First-principles data

At the r²SCAN level, the point defect Nb_Ti (site 4 of 8) in Al2Ti8C3N3 (P3m1) (4.17% Nb doping) shows a lattice parameter a of 3.028 Å, a c-axis lattice parameter of 23.53 Å, an average distance from the dopant site to its 3 nearest neighbors of 2.162 Å and a volume change per atom of 0.326 %. According to r²SCAN, AuRh3Y4 (P4/mmm) has a lattice parameter a of 3.436 Å and a c-axis lattice parameter of 14.04 Å. According to PBEsol, In3Au4Sb3Bi2 (Cm) has a lattice parameter a of 8.026 Å, a unit-cell edge length b of 4.669 Å and a c-axis lattice parameter of 16.54 Å. According to r2SCAN+D3(BJ), the point defect Mg_Te in hexagonal gallium monotelluride (site fraction 1/16) has a lattice parameter a of 4.057 Å, a c-axis lattice parameter of 16.56 Å, an average distance from the dopant site to its 3 nearest neighbors of 2.793 Å and a volume change per atom of -3.164 %. At the HSE06 level, AlIn4P5 (I-4m2) shows a lattice parameter a of 4.106 Å, a c-axis lattice parameter of 29.07 Å, a crystallographic density Dx of 4.343 g/cm³, an average nearest-neighbor distance ⟨dNN⟩ of 2.502 Å and a minimum atomic pair distance r_min of 2.409 Å. At the PBEsol level, NiCoIr6 (C2/m) shows a lattice parameter a of 8.411 Å, a unit-cell edge length b of 3.743 Å and a c-axis lattice parameter of 7.494 Å. According to r²SCAN, the point defect W_Zn in zinc telluride (ZnTe) (P6422) (site fraction 1/12) has a lattice parameter a of 4.287 Å, a c-axis lattice parameter of 9.798 Å, an average distance from the dopant site to its 4 nearest neighbors of 2.767 Å and a volume change per atom of 0.738 %. At the r²SCAN level, HgCd5S3Se3 (P3m1) shows a lattice parameter a of 4.256 Å and a c-axis lattice parameter of 20.80 Å. According to r²SCAN, Sc6BiSe3 (P21/m) has a lattice parameter a of 11.32 Å, a unit-cell edge length b of 3.874 Å, a c-axis lattice parameter of 11.50 Å, a crystallographic density Dx of 5.232 g/cm³, an average nearest-neighbor distance ⟨dNN⟩ of 2.685 Å and a conventional unit-cell parameter β of 115.7 degrees. According to r²SCAN, monoclinic Ga2S3 (Cc) has a lattice parameter a of 11.23 Å, a unit-cell edge length b of 6.449 Å, a c-axis lattice parameter of 7.055 Å and a conventional unit-cell parameter β of 121.1 degrees. In the lab, it shows a = 11.117, b = 6.404, c = 7.03 Å (powder, X-ray diffraction, on the paper's own axes). At the r²SCAN level, a two-dimensional crystal of Zr3S2Se4 shows a lattice parameter a of 3.775 Å, a unit-cell edge length b of 19.61 Å and a geometric thickness (center to center of the outermost atoms) of 3.202 Å. According to PBEsol, a (001)-oriented film of VScSb (approximately 13 Å thick, indexed in the unit cell of the ordered structure) has a lattice parameter a of 3.774 Å, a unit-cell edge length b of 7.135 Å, an average nearest-neighbor distance ⟨dNN⟩ of 2.704 Å and a geometric thickness (center to center of the outermost atoms) of 11.14 Å.